[DFT-HSE06] TiSnO3 [P21/m]: a-axis length = 6.440 Å, unit-cell edge length b = 3.663 Å, lattice constant c = 6.830 Å, volumetric mass density = 4.754 g/cm³, ⟨dNN⟩ = 1.876 Å, β angle of the conventional unit cell = 111.5 degrees
[DFT-r2SCAN] In2Au2CaSr [C2/m]: a-axis length = 8.387 Å, unit-cell edge length b = 4.842 Å, lattice constant c = 7.596 Å, volumetric mass density = 8.089 g/cm³, ⟨dNN⟩ = 2.991 Å, avg. distance from Sr to its 14 NNs = 3.579 Å
[DFT-PBEsol] ferroelectric LiTaO3 [R3c], Hf substituting for Li, 1 in 8: a-axis length = 5.193 Å, lattice constant c = 13.88 Å, average distance from the dopant site to its 6 nearest neighbors = 2.130 Å, atomic volume change ΔΩ/Ω0 = 2.900 %
[DFT-r2SCAN] Sc6Sb5Se [C2/m]: a-axis length = 7.128 Å, unit-cell edge length b = 12.33 Å, lattice constant c = 7.125 Å, volumetric mass density = 5.386 g/cm³, ⟨dNN⟩ = 2.881 Å, β angle of the conventional unit cell = 109.5 degrees
[DFT-r2SCAN] ilmenite-type ZnSiO3, Si-site As (AsSi), substituted fraction x = 1/8: a-axis length = 4.809 Å, lattice constant c = 13.82 Å, average distance from the dopant site to its 6 nearest neighbors = 1.970 Å, atomic volume change ΔΩ/Ω0 = 2.555 %
[r2SCAN+D3(BJ)] HfZrSe2Te2 [C2/m] (remark: doubtful: a label or description may not fit the structure that was computed): a-axis length = 6.700 Å
[DFT-r2SCAN] InTi2N [R-3m]: a-axis length = 3.069 Å, lattice constant c = 21.11 Å, volumetric mass density = 6.499 g/cm³, ⟨dNN⟩ = 2.316 Å, shortest nearest-neighbor distance = 2.094 Å [experiment: InTi2N (hexagonal, P63/mmc): density = 6.54 g/cm³ (X-ray density)]
[r2SCAN+D3(BJ)] Sc2Sb2S3Se3 [R3m]: a-axis length = 3.868 Å, lattice constant c = 55.66 Å
[DFT-r2SCAN] Sn4Rh [I41/acd]: a-axis length = 6.292 Å, lattice constant c = 23.57 Å, volumetric mass density = 8.228 g/cm³, ⟨dNN⟩ = 2.746 Å, shortest nearest-neighbor distance = 2.746 Å [experiment: c = 22.8 Å (295 K, X-ray diffraction)]
[DFT-r2SCAN] InNi3Sc4 [C2/m] (remark: doubtful: the k-mesh, or the interpolation on it, may be too coarse): a-axis length = 7.974 Å, unit-cell edge length b = 4.613 Å, lattice constant c = 7.964 Å
[DFT-r2SCAN] MnCa3N4 [Pmn21]: a-axis length = 7.447 Å, unit-cell edge length b = 6.452 Å, lattice constant c = 5.141 Å
[DFT-PBEsol] CaAl4 [Fmmm]: a-axis length = 6.074 Å, unit-cell edge length b = 6.078 Å, lattice constant c = 11.21 Å, volumetric mass density = 2.375 g/cm³, ⟨dNN⟩ = 2.727 Å, avg. distance from Al to its 4 NNs = 2.628 Å [experiment: CaAl4 (phase not stated): density = 2.33 g/cm³ (X-ray density)]